Simulation summary

Calculations on PtS (P42/m) (-4.5% uniaxial strain along [110], other dimensions held) with r2SCAN+rVV10 yield an energy relative to the unstrained cell of 28.78 meV/atom and a uniaxial stress, positive in tension of -12.47 GPa.
Calculations on SrCaAuAg (Amm2) with r2SCAN meta-GGA yield a density of states within about 0.2 eV of the Fermi level of 0.582 states/eV per atom, a mean Fermi velocity of 4.972 10⁵ m/s, a Drude plasma energy (mean over directions) of 4.347 eV and a resistivity times mean free path, ρλ (mean over directions) of 16.05 10⁻¹⁶ Ω m².
With r2SCAN meta-GGA, we obtain for cubic NbCoNiAl (F4̄3m, No. 216) (at 6 GPa) a computed band gap of 0.00 eV.
Calculations on monoclinic RbTaSCl₄ (C2, No. 5) (-2% biaxial strain parallel to (010)) with r2SCAN meta-GGA yield a computed band gap of 2.88 eV.
Calculations on monoclinic NbAg₂Au₂ (Cm, No. 8) with vdW-DF2 yield a volume of 19.7 Å³/atom.
With r2SCAN meta-GGA, we obtain for monoclinic La₃SbBiAs (C2/c, No. 15) (at 1 GPa) a lattice constant a of 7.911 Å, a lattice constant b of 13.66 Å, a lattice constant c of 7.860 Å, a density of 6.815 g/cm³, a mean distance to the nearest neighbour of 3.162 Å and a shortest distance from Bi to its first shell of neighbours of 3.235 Å.
Calculations on TeSe3O (P1) (+2% biaxial strain in the (010) plane, other dimensions held) with DFT (PBEsol) yield a computed smallest direct gap of 1.238 eV.
With SCAN+rVV10, we obtain for MgPt2In (I4/mmm) a density of states within about 0.2 eV of the Fermi level of 0.196 states/eV per atom and a mean Fermi velocity of 11.97 10⁵ m/s.
With HSE06 hybrid DFT, we obtain for tetragonal Sc₃CoAu₂ (P4/mmm, No. 123) (remark: without LO-TO splitting) a highest zone-center phonon frequency of 244 cm-1.
With r2SCAN meta-GGA, we obtain for rhombohedral Ag₂YInI₆ (R3, No. 146) a hole mass (harmonic mean over directions) of 1.353 m_e and a highest zone-centre vibration of the computed cell of 150.8 cm⁻¹.
Calculations on half-Heusler TaRhSn with B1WC yield a volume of 19.0 Å³/atom.
Calculations on cubic AuCu₇ (Fm3̄m, No. 225) with DFT (PBEsol) yield a lowest optical phonon at the zone centre (negative if imaginary) of 86.70 cm⁻¹, an electron-phonon coupling constant λ of 0.139 and an electrons' mean free path at 300 K of 31.72 nm.
With DFT-LDA, we obtain for trigonal MgCd₇S₈ (P3m1, No. 156) (remark: doubtful: it includes the strain energy of another functional's geometry) a formation energy of -0.80 eV/atom.
With SevenNet-0 (machine-learned potential), we obtain for orthorhombic Zr₂Zn₃Al (Pmm2, No. 25) a volume of 17.6 Å³/atom.
Calculations on HfTaMo2C4 (Cmmm) with SevenNet-l3i5 (machine-learned potential) yield a lowest optical phonon at the zone centre (negative if imaginary) of -118.1 cm⁻¹.
With LAK, we obtain for MgZnCdHgSe4 (I-4) (remark: doubtful: it includes the strain energy of another functional's geometry) a formation energy of -0.79 eV/atom.
Calculations on rhombohedral LaCuZn₂ (R3m, No. 160) with DFT (PBEsol) yield a phonon-limited resistivity at 300 K of 34.8 μΩ cm.
With AM05, we obtain for SrAl2Te4 (I422) (remark: doubtful: it includes the strain energy of another functional's geometry) a formation energy of -0.78 eV/atom.
Calculations on HfZrVN3 (P3m1) with r2SCAN meta-GGA (remark: not the ground state; doubtful) yield a volume of 10.8 Å³/atom.
With r2SCAN meta-GGA, we obtain for trigonal Zr₃C₂N (P3̄m1, No. 164) an elastic constant C33 of 472.7 GPa, an elastic constant C44 of 183.5 GPa, a Poisson's ratio (Hill average) of 0.198, a longitudinal speed of sound in a polycrystal of 8.448 km/s, a transverse speed of sound in a polycrystal of 5.186 km/s and an elastic Debye temperature of 729.2 K.
With r2SCAN+rVV10, we obtain for L12 Fe₃Pt (Pm3̄m, No. 221) a net magnetic moment of 2.32 μB/atom. In the lab, it shows a saturation moment per atom of 2.15 μB.
Calculations on cubic WPtCuZn (F4̄3m, No. 216) with r2SCAN meta-GGA yield a density of states within about 0.2 eV of the Fermi level of 0.767 states/eV per atom, a mean Fermi velocity of 3.325 10⁵ m/s, a Drude plasma energy (mean over directions) of 4.486 eV and a resistivity times mean free path, ρλ (mean over directions) of 9.919 10⁻¹⁶ Ω m².
Calculations on Cd2Si2P3As (C2) with r2SCAN meta-GGA yield a computed smallest direct gap of 1.531 eV.
Calculations on InB4NAs4 (R3m) (+2.4% biaxial strain in the (10-10) plane, other dimensions held) with vdW-DF2 yield an energy relative to the unstrained cell of 13.60 meV/atom and a mean in-plane stress, positive in tension of 5.610 GPa.